{"formula": "tetragonal Y₂NiGa", "sg": "P4/mmm", "xc": "HSE06 hybrid DFT", "remark": "doubtful", "mean magnitude of the group velocity on the Fermi surface [10⁵ m/s]": 5.523}
{"formula": "orthorhombic Hg₂ZnSSe₂", "sg": "Imm2", "case": "lattice fixed to that of Cd₂ZnSSe₂", "xc": "HSE06 hybrid DFT", "calculated bandgap [eV]": 0.68}
{"formula": "triclinic Na₂AgTlBr₃Cl₃", "sg": "P1", "xc": "sX-LDA", "remark": "doubtful: the cell may not be fully relaxed", "calculated bandgap [eV]": 1.61}
{"formula": "hexagonal nitrogen", "sg": "P6₃/mmc", "case": "+4.5% uniaxial strain parallel to [112̄0]", "xc": "DFT-LDA", "calculated minimum vertical band gap [eV]": 6.439, "observed": "N2 (Pa-3): optical gap 8.5 eV (film, 6 K, VUV absorption)"}
{"formula": "KLiZnS2", "sg": "I-4m2", "xc": "GGA-PBEsol", "wavenumber of the lowest-lying optical phonon at the Brillouin zone centre (negative if imaginary) [1/cm]": 82.01, "mean κ_lat (T = 300 K) [W/(m K)]": 2.800, "phonon thermal conductivity perpendicular to the c-axis at 300 K [W/(m K)]": 3.557, "lattice thermal conductivity in the c direction at 300 K [W/(m K)]": 1.286, "direction-averaged lattice contribution to the thermal conductivity at 300 K with every element isotopically pure [W/(m K)]": 2.852}
{"formula": "tetragonal Pt₂AuZn₃", "sg": "P4/mmm", "xc": "OFR2", "formation energy [eV atom⁻¹]": -0.44}
{"formula": "tetragonal BaCo₂Sb₂", "sg": "I4/mmm", "case": "lattice fixed to that of BaRh₂Sb₂", "xc": "r2SCAN meta-GGA", "density of electronic states g(E) within roughly 0.2 eV on either side of the Fermi level [states/eV per atom]": 0.675, "degree of spin polarisation around EF [%]": 10.24, "largest local magnetic moment (spin contribution) [Bohr magnetons]": 0.839}
{"formula": "BaV2PdO8", "sg": "P-3", "xc": "GGA-PBEsol", "formation energy [eV atom⁻¹]": -2.09}
{"formula": "trigonal InGa₂Al₃P₆", "sg": "P3m1", "xc": "DD-RSH-CAM", "calculated minimum vertical band gap [eV]": 2.127}
{"formula": "orthorhombic NbHfTaC₃", "sg": "Imm2", "xc": "HSE06 hybrid DFT", "density of electronic states g(E) within roughly 0.2 eV on either side of the Fermi level [states/eV per atom]": 0.240}
{"formula": "tetragonal CsMg₄PAs₂", "sg": "P4/mmm", "case": "at p = 4.5 GPa", "xc": "r2SCAN meta-GGA", "ε(0)": 10.5}
{"formula": "cubic TiMoNiAl", "sg": "F4̄3m", "xc": "PET-OMat-S (machine-learned potential)", "shear modulus (VRH average) [GPa]": 51.32, "E_VRH [GPa]": 138.6, "elastic tensor component C11 [GPa]": 208.6, "elastic tensor component C12 [GPa]": 127.9, "elastic tensor component C44 [GPa]": 60.29, "νH": 0.351}
{"formula": "trigonal CaScLi₂Ga₂", "sg": "P3̄m1", "case": "+4.5% (0001) biaxial strain, out-of-plane dimension fixed", "xc": "GGA-PBEsol", "remark": "without LO-TO splitting", "highest phonon wavenumber at q = 0 (without LO–TO splitting) [1/cm]": 348}
{"formula": "tetragonal NaCaP", "sg": "P4/nmm", "xc": "DFT-LDA", "wavenumber of the lowest-lying optical phonon at the Brillouin zone centre (negative if imaginary) [1/cm]": -61.11}
{"formula": "tetragonal TaSi₅Mo₂Ru₄", "sg": "I4/mmm", "xc": "PET-OMAD-S (machine-learned potential)", "bulk elastic modulus [GPa]": 248}
{"formula": "tetragonal Co₂NiAl", "sg": "P4/mmm", "case": "-1% uniaxial strain parallel to [110]", "xc": "r2SCAN meta-GGA", "density of electronic states g(E) within roughly 0.2 eV on either side of the Fermi level [states/eV per atom]": 0.648, "mean magnitude of the group velocity on the Fermi surface [10⁵ m/s]": 2.582, "degree of spin polarisation around EF [%]": -63.22, "largest local magnetic moment (spin contribution) [Bohr magnetons]": 1.688, "E(ε) − E(0) [meV per atom]": 1.332, "uniaxial stress σ (positive in tension) [GPa]": -3.818}
{"formula": "orthorhombic GeSiO₄", "sg": "C222₁", "xc": "HSE06+BSE", "binding energy Eb of the lowest-energy direct exciton [eV]": 1.373, "refractive index at 589 nm including excitonic effects": 1.630}
{"formula": "tetragonal CuCd₂GaSe₄", "sg": "I4̄", "case": "under biaxial strain of -3.6% in the (110) plane", "xc": "HSE06 hybrid DFT", "calculated minimum vertical band gap [eV]": 1.167, "E(ε) − E(0) [meV per atom]": 20.01, "mean biaxial stress (tension positive) [GPa]": -3.525}
{"formula": "tetragonal FeCuC₅N₆O", "sg": "I4mm", "case": "under biaxial strain of -2.4% in the (001) plane", "xc": "r2SCAN meta-GGA", "largest local magnetic moment (spin contribution) [Bohr magnetons]": 0.713, "E(ε) − E(0) [meV per atom]": 13.61, "mean biaxial stress (tension positive) [GPa]": -4.931}
{"formula": "monoclinic Li₃POSe₃", "sg": "Cm", "xc": "MACE-MPA-0 (machine-learned potential)", "V/N [Å3/atom]": 19.9}
{"formula": "rhombohedral Al₅P₂As₂Sb", "sg": "R3m", "case": "at p = 3 GPa", "xc": "PBE0", "calculated minimum vertical band gap [eV]": 2.289}
{"formula": "rhombohedral In₅Al₃Sb₈", "sg": "R3m", "xc": "optB88-vdW", "remark": "doubtful: it includes the strain energy of another functional's geometry", "formation energy [eV atom⁻¹]": -0.15}
{"formula": "rhombohedral Rb₄KH₅", "sg": "R3̄m", "xc": "GW (G0W0@r2SCAN)", "calculated bandgap [eV]": 5.47}
{"formula": "Ir4Ga3Zn", "sg": "P4/mmm", "xc": "GGA-PBEsol", "bulk elastic modulus [GPa]": 245}
{"formula": "Zr3N2", "sg": "R-3c", "xc": "HSE06 hybrid DFT", "density of electronic states g(E) within roughly 0.2 eV on either side of the Fermi level [states/eV per atom]": 0.325}
{"formula": "cubic copper(I) tetracyanoborate", "sg": "P4̄3m", "case": "under biaxial strain of -1.2% in the (111) plane", "xc": "r2SCAN meta-GGA", "ε(0)": 3.3}
{"formula": "monoclinic Al₂Cu₂S₂TeSe", "sg": "Cm", "case": "lattice fixed to that of Sc₂Cu₂S₂TeSe", "xc": "HSE06 hybrid DFT", "remark": "doubtful: a control may not isolate what it is meant to, or may not be quite as described; without LO-TO splitting", "highest phonon wavenumber at q = 0 (without LO–TO splitting) [1/cm]": 396}
{"formula": "tetragonal Au₂CdSnS₄", "sg": "I4̄2m", "xc": "GGA-PBEsol", "wavenumber of the lowest-lying optical phonon at the Brillouin zone centre (negative if imaginary) [1/cm]": -29.27}
{"formula": "trigonal Mg₂Zn₂S₃Se", "sg": "P3m1", "xc": "GGA-PBEsol", "remark": "without LO-TO splitting", "highest phonon wavenumber at q = 0 (without LO–TO splitting) [1/cm]": 382}
{"formula": "monoclinic NaBaBO₃", "sg": "C2/m", "xc": "r2SCAN meta-GGA", "cell length a [Å]": 9.570, "lattice parameter b [Å]": 5.561, "unit-cell edge length c [Å]": 6.154, "mass density [g cm⁻³]": 4.500, "average distance from each atom to its closest neighbor [Å]": 1.776, "β (conventional cell) [°]": 99.02, "observed": "a = 9.561, b = 5.561, c = 6.173 Å (diffraction, on the paper's own axes)"}
{"formula": "monoclinic CoSnSi", "sg": "P2₁/m", "xc": "GGA-PBEsol", "formation energy [eV atom⁻¹]": -0.28}
{"formula": "trigonal SrZn₂F₆", "sg": "P3̄1m", "case": "+2% uniaxial strain parallel to [11̄00]", "xc": "r2SCAN meta-GGA", "E(ε) − E(0) [meV per atom]": 1.028, "uniaxial stress σ (positive in tension) [GPa]": 1.176}